DFT results

TlMgBr3 (space group Pnma) by HSEsol → energy of formation -1.33 eV per atom
Tl$_2$Hf(BO$_3$)$_2$ (space group R-3m, rhombohedral) by DD-r²SCANH with spin-orbit coupling → excess of the least direct gap over the band gap by DD-r2SCANH 0.08 eV
RbF$_3$ (space group R-3m, rhombohedral) by PBE0 → calculated least direct gap 5.43 eV, density 2.38 g/cm³, energy above competing phases 83 meV/atom
WMnB (space group Pnma, orthorhombic) by DFT-r2SCAN → largest atomic moment 1.92 μB, magnetisation 0.70 T, size of the spin polarisation at Fermi level 12 %, lead of parallel spins over the best other order 64 meV per magnetic atom
RbAuSe2 (space group P4/mbm) by HSEsol → calculated band gap 1.81 eV
Li$_2$BaSrI$_6$ (space group Amm2, orthorhombic) by DFT-r2SCAN → calculated band gap 3.61 eV
Ni$_3$O$_4$ (space group C2/m, monoclinic) by r²SCAN+U → density 5.79 g/cm³, states at Fermi level 0.19 per eV per atom
MnThF6 (space group Fm-3m) by r²SCAN+U (remark: the magnetic order is undecided) → net moment 0.62 μB per atom
BiTaO4 (space group Cmc21) by DD-r²SCANH with spin-orbit coupling → calculated band gap 4.12 eV [observed: BiTaO4 (P-1): band gap 2.77 eV (powder, UV-visible diffuse reflectance)]
EuGaF$_5$ (space group P2$_1$, monoclinic) by r²SCAN+U, with Eu²⁺ and U = 5 eV → position of the lowest empty 4f level by r2SCAN+U 15.0 eV, position of the highest filled 4f level by r2SCAN+U 4.1 eV
LiSrSbF$_6$ (space group Pmn2$_1$, orthorhombic) by r²SCAN+rVV10 → energy of formation -3.12 eV per atom
Ni$_2$BeAl (space group Fm-3m, cubic) by DFT-r2SCAN → calculated band gap 0.00 eV
IrSiTe$_3$ (space group R-3, rhombohedral) by vdW-DF3-opt2 → density 7.66 g/cm³
monoclinic SiAs (space group C2/m) by r²SCAN+rVV10 → volume 22.9 Å³ per atom
cesium hexafluoroantimonate (space group P3m1, trigonal) by PBE0 → volume 23.6 Å³ per atom [observed: CsSbF6 (R-3): volume 18.62 Å³/atom (diffraction)]
CsCdAlSe$_3$ (space group C2, monoclinic) by DFT-r2SCAN → energy of formation -1.08 eV per atom
Sr3Ga2As4 (space group C2/c) by r²SCAN+rVV10 → energy given off on taking up O2 7.88 eV per molecule, mass that the first step takes up as O2 3.4 %
cesium tribromide (space group Pnma, orthorhombic) by r²SCAN+rVV10 → net moment 0.00 μB per atom
RbAgHfTe$_3$ (space group Cmcm, orthorhombic) by r²SCAN+rVV10 → net moment 0.00 μB per atom
BaLaMn$_2$O$_6$ (space group R-3, rhombohedral) by DFT-r2SCAN → density 6.39 g/cm³, energy above competing phases 27 meV/atom, cohesive energy 5.74 eV/atom
NaMgRu$_2$P$_2$ (space group P4mm, tetragonal) by DFT-r2SCAN → volume 16.3 Å³ per atom
Ni$_5$Zn$_3$Al$_2$ (space group P4/mmm, tetragonal) by DFT-r2SCAN → largest atomic moment 0.20 μB, magnetisation 0.02 T, size of the spin polarisation at Fermi level 1 %, lead of parallel spins over the best other order 1 meV per magnetic atom
Ca$_2$MnSbO$_6$ (space group P2$_1$/c, monoclinic) by DFT-PBE → volume 11.9 Å³ per atom
TiBAsO6 (space group Ima2) by DFT-HSE06 → volume 12.8 Å³ per atom